Simulation summary

HSE06 predicts that SrMgBe4N4 (P4cc, #103) has a formation energy of -0.95 eV per atom.
r2SCAN+rVV10 predicts that Li6Mo2Te3Se4 (C2, #5) has a formation energy of -0.95 eV per atom.
r2SCAN+rVV10 predicts that Li4UO5 (I4/m, #87) has a formation energy of -2.73 eV per atom. Measurements on it find a formation enthalpy of -2639.4 kJ/mol (298.15 K, solution calorimetry).
r2SCANh gives MnAlSi62 (R3m, #160) a formation energy of 0.05 eV per atom.
r²SCAN gives the PtGa (20-21) surface (P6_3/mmc, #194) a surface energy of 1.27 J/m².
r²SCAN gives a neutral C vacancy in W5Re2C7 (Amm2) (C-rich) a formation energy of 2.53 eV.
r2SCAN+rVV10 predicts that TaHSe2 (R3m) has a magnetic moment of 0.00 μB per atom.
DD-RSH-CAM with spin-orbit coupling predicts that YCuSe2 (P3m1, #156) has a calculated band gap of 2.14 eV.
HSE06 gives TlBaBiTeO6 (P4/nmm) a calculated band gap of 2.70 eV.
r²SCAN predicts that TaTe4 (P4/ncc, #130) has a volume of 30.4 Å³ per atom. As measured, TaTe4 (P4cc) has a volume of 28.89 Å³/atom (diffraction).
r2SCAN+U+rVV10 predicts that NiRe2O8 (P-3m1) has a density of 5.57 g/cm³ and an energy above competing phases of -95 meV/atom.
r²SCAN gives MoRe3Te2Se4S2 (P1) a largest atomic moment of 0.24 μB, a magnetisation of 0.00 T and a lead of parallel spins over the best other order of -4 meV per magnetic atom.
r²SCAN gives the MgIrSn (011) surface (Fddd, #70) (slab: large) an adsorption energy of H by r2SCAN of -0.80 eV, an adsorption energy of S by r2SCAN of -1.38 eV and an adsorption energy of H less that of S by r2SCAN of 0.58 eV.
r2SCAN+rVV10 predicts that GaAsO3 (C2/c, #15) has a formation energy of -1.65 eV per atom.
r²SCAN gives the Lu2ReAl3 (10-10) surface (P6_3/mmc, #194) a work function of 3.37 eV.
r2SCAN+rVV10 predicts that orthorhombic perovskite BaHfS3 has a shear modulus of 39 GPa and a Young's modulus of 102 GPa.
r²SCAN predicts that the CsDyTe2 (10-14) surface (R-3m, #166) (remark: 4f levels left out) has an ionization energy of 4.42 eV.
r²SCAN predicts that Mn2FeGa2Al (P4/nmm, #129) (remark: the magnetic order is undecided) has a magnetic moment of 0.00 μB per atom.
the study of adsorption in BEEF-vdW (on RPBE's structures) predicts that the Ti3NbGaGe7 (001) surface (Pmm2, #25) has a spread of the adsorption energy of H over BEEF-vdW's ensemble of 0.08 eV, a spread of the adsorption energy of N over BEEF-vdW's ensemble of 0.35 eV and a spread of the adsorption energy of H less that of N over BEEF-vdW's ensemble of 0.31 eV.
r²SCAN gives RhPdCu2ZnAl3 (P4mm, #99) a density of 7.60 g/cm³, an energy above competing phases of 36 meV/atom, a cohesive energy of 4.30 eV/atom and a states at Fermi level of 0.32 per eV per atom.
r²SCAN predicts that Mg3GaN (Pm-3m) has a magnetic moment of 0.00 μB per atom.
r²SCAN predicts that the HfZr2P (111) surface (P4_2/n, #86) has a work function of 3.62 eV.
r²SCAN predicts that Co8Al7 (P4/m, #83) has a magnetic moment of 0.22 μB per atom.
r²SCAN predicts that interstitial H in Ni3Ge2 (Pnma) has a binding energy of one added H atom of -0.50 eV, a volume that one added H atom takes up of 3.5 Å³ and a change of the cell's net moment with one H atom added of 0.00 μB.
PBEsol gives CaPdGe3 (Pm-3n, #223) a formation energy of -0.52 eV per atom.
r²SCAN gives CsYSc4Zr2N8 (R-3m, #166) a volume of 13.3 Å³ per atom.
r2SCAN+rVV10 gives Ti3V2As3 (P6_3/mcm, #193) a formation energy of -0.84 eV per atom.
r²SCAN gives Lu2TiO5 (Cmcm, #63) a volume of 14.0 Å³ per atom.
r²SCAN predicts that the CuHg8Cd7O16 (22-1) surface (C2/m, #12) has a surface energy of 0.68 J/m².
r2SCAN+rVV10 gives the CoRh2S4 (100) surface (C2/m, #12) (no spin) a surface energy of 1.08 J/m².
r²SCAN gives Ta6WFe6 (R-3m, #166) a volume of 14.7 Å³ per atom.
r2SCAN+U gives MnGa3Al4O12 (P-1, #2) a density of 5.12 g/cm³ and an energy above competing phases of 32 meV/atom.